Computed values

Ta3Ru8Sn5 (Cmmm); r²SCAN; enthalpy of formation: -0.27 eV per atom
CsRb$_{5}$BaBi$_{4}$Zr$_{4}$O$_{18}$ (P2/m, #10); r²SCAN; average surface energy of the equilibrium crystal shape: 0.25 J m-2; percentage of total facet area from the dominant form in the equilibrium morphology: 78 %; equilibrium morphology flatness: 6.61; particle elongation (Gibbs–Wulff construction): 1.01; ECS sphericity: 0.53; energy of formation of a 5 nm nanocrystal: -2.315 eV per atom
NaSr$_{11}$B$_{4}$N$_{12}$ (P4/mmm, #123); r²SCAN (remark: the magnetic order is undecided); max. atomic moment: 0.25 Bohr magnetons; volume magnetization μ$_{0M}$: 0.02 T; absolute spin polarisation at the Fermi level: 99 %; energy of the lowest non-ferromagnetic order relative to the ferromagnetic state: 0.0 meV per magnetic atom
Zn$_{2}$Fe$_{3}$(SeO$_{4}$)$_{6}$ (P-1, #2); r²SCAN+U; calculated density: 3.39 g/cm3; decomposition energy (negative if stable): 51 meV/atom
GaAl2N3 (I-4m2); HSE; calculated band gap: 4.46 eV; vs observed: GaAl2N3 (alloy, P63mc): band gap = 4.87 eV (film, optical transmittance and reflectance)
Y$_{10}$HfN$_{12}$ (I4mm, #107); GGA-PBEsol; enthalpy of formation: -1.75 eV per atom
PbGd$_{4}$Se$_{3}$ (R-3m, #166); r²SCAN+rVV10; average surface energy of the equilibrium crystal shape: 0.71 J m-2; percentage of total facet area from the dominant form in the equilibrium morphology: 100 %; equilibrium morphology flatness: 1; particle elongation (Gibbs–Wulff construction): 1; ECS sphericity: 0.81; energy of formation of a 5 nm nanocrystal: -1.523 eV per atom
PbAu$_{7}$TcSb$_{7}$F$_{48}$ (P1, #1); r²SCAN+rVV10 (remark: the magnetic order is undecided); max. atomic moment: 1.64 Bohr magnetons; volume magnetization μ$_{0M}$: 0.04 T; energy of the lowest non-ferromagnetic order relative to the ferromagnetic state: 0.0 meV per magnetic atom
Nb$_{4}$CN$_{4}$ (I4/m, #87); r²SCAN; shear modulus μ: 152 GPa; E-modulus: 382 GPa
(1 1 0) PtGe$_{3}$O$_{8}$ surface (P-42$_{1}$m, #113); GGA-PBEsol; workfunction: 7.05 eV
CuNb$_{3}$F$_{18}$ (R-3, #148); r²SCAN+rVV10; calculated density: 4.01 g/cm3; decomposition energy (negative if stable): 14 meV/atom; cohesive energy E$_{c}$: 4.88 eV per atom
Ni3ZnC (Pm-3m); r²SCAN+rVV10; mean atomic volume: 10.3 Å³/atom
BiInS$_{3}$ (P321, #150); r²SCAN+rVV10; barrier height for layer gliding: 0.54 meV Å⁻²; sliding barrier ΔE$_{slide}$ (larger value if there are two inequivalent gaps): 0.58 meV Å⁻²
PrSi2 (I41/amd), (103) surface; r²SCAN; workfunction: 4.18 eV
(1 0 5) HfZr$_{3}$O$_{8}$ surface (I-42m, #121); r²SCAN; γ$_{surf}$: 1.47 J m-2
Fe4ZnAl3 (I4/mmm); revTPSS; magnetic moment per atom: 0.00 μB per atom